| Formula | Space group | System | Method | Remark | Result | experiment |
|---|---|---|---|---|---|---|
| Pb₂SnTiO₆ | Fm3̄m, no. 225 | -2.25% biaxial strain in the (001) plane, other dimensions held | PBEsol+U | - | hole mass (harmonic mean over directions) 0.473 m_e; energy relative to the unstrained cell 18.05 meV/atom; mean in-plane stress, positive in tension -10.71 GPa | - |
| CdZnS₂ | Pm, no. 6 | +1.5% biaxial strain in the (001) plane | Stillinger-Weber (force field) | - | energy relative to the unstrained cell 4.326 meV/atom; mean in-plane stress, positive in tension 2.046 GPa | - |
| TiTa₂V₅C₄ | P3m1, no. 156 | - | SevenNet-l3i5 (machine-learned potential) | - | formation energy -0.51 eV per atom | - |
| CsCl-type HgMn | Pm3̄m, no. 221 | +0.5% uniaxial strain along [001] | PET-OMat-S (machine-learned potential) | - | volume 18.5 Å³ per atom | unstrained HgMn (Pm-3m): volume 18.21 Å³/atom (diffraction) |
| Na2MnFeF6 | C2/m | - | DFT (PBE) | not the ground state | bulk modulus 54 GPa | - |
| GaAl₃O₆ | R3, no. 146 | -2% uniaxial strain along [11-20] | DFT (PBEsol) | - | lattice constant a 4.834 Å; lattice constant c 13.17 Å; density 4.674 g/cm³; mean distance to the nearest neighbour 1.859 Å; shortest distance from Ga to its first shell of neighbours 1.892 Å; longest distance from Ga to its first shell of neighbours 2.119 Å | - |
| D022 NbAl₃ | - | - | SevenNet-0 (machine-learned potential) | - | volume 16.1 Å³ per atom | - |
| trigonal Te | P3121 | -1% uniaxial strain along [1-100] | r2SCAN+D4 | - | volume 34.7 Å³ per atom | unstrained Te (P3121): volume 33.94 Å³/atom (diffraction) |
| SnO₂ | P4₂/mnm, no. 136 | on the lattice of RuO2 | DFT (PBE) | without LO-TO splitting | highest zone-center phonon 922 cm⁻¹ | unstrained SnO2 (rutile, P42/mnm): highest zone-centre phonon 779.2 cm⁻¹ (powder, Raman) |
| wurtzite CdS | P6₃mc, no. 186 | - | DFT-LDA | - | hole mass (harmonic mean over directions) 0.282 m_e | hole mass 0.8 m_e (wurtzite) |
| MnZn₂Te₃ | Cm, no. 8 | +0.8% uniaxial strain along [100] | PET-OMat-S (machine-learned potential) | - | energy relative to the unstrained cell 0.273 meV/atom; uniaxial stress, positive in tension 0.357 GPa | - |
| Sr₂InNiO₅ | Ima2, no. 46 | - | r2SCAN meta-GGA | - | magnetic moment 0.13 μB per atom | - |
| VSn₂Se₆ | P3̄m1, no. 164 | - | PBE+D3(BJ) | - | magnetic moment 0.13 μB per atom | - |
| TiW | Cmmm, no. 65 | -1.5% uniaxial strain along [010] | DFT (PBEsol) | - | volume 15.6 Å³ per atom | - |
| ZrTaB₂ | P4/mmm, no. 123 | - | MACE-MPA-0 (machine-learned potential) | - | lowest optical phonon at the zone centre (negative if imaginary) 137.8 cm⁻¹ | - |
| eta-Fe₂C | - | -1.5% biaxial strain in the (100) plane | BLYP | - | magnetic moment 0.96 μB per atom | unstrained Fe2C (χ, C2/c): saturation moment per atom 1.17 μB |